crystal  symmetry  system  functional  remark  result  observed
Au2GaSn2  Cmc2_1  substitutional Cd on the Ga site, site fraction 1/6  HSEsol  -  DOS near EF (about ±0.4 eV) 0.261 states/eV per atom  -
Sc3Te  Cmcm  -  SevenNet-l3i5 (machine-learned potential)  -  ΔHf -0.65 eV/atom  -
Ni4InSn6  I-42m  (100) surface, 10.1 Å film  DFT (LDA)  doubtful: it includes the strain energy of another functional's geometry  surface energy per unit area 0.92 J/m^2  -
Ca3STe2  P-3m1  (11-20) surface, 6.4 Å film  DFT-r2SCAN  -  E_vac − E_VBM 4.20 eV  -
Mg4La2NdAg4  Immm  -  DFT-PBEsol  -  volume 24.1 Å3/atom  -
HfTi3Al2  P-3m1  Zr substituting for Ti (14-fold site), 16.7% Zr  DFT-PBEsol  -  DOS near EF (about ±0.4 eV) 0.967 states/eV per atom  -
TiNiSi  P-62m  Ga substituting for Si (next to 3 Ni and 6 Ti), 1 in 9  r²SCAN+SOC  -  substitution energy 1.05 eV  -
In3S4  C2/m  -  r²SCAN+D3(BJ)  -  volume 22.2 Å3/atom  In3S4 (Fd-3m): volume = 22.02 Å³/atom (diffraction)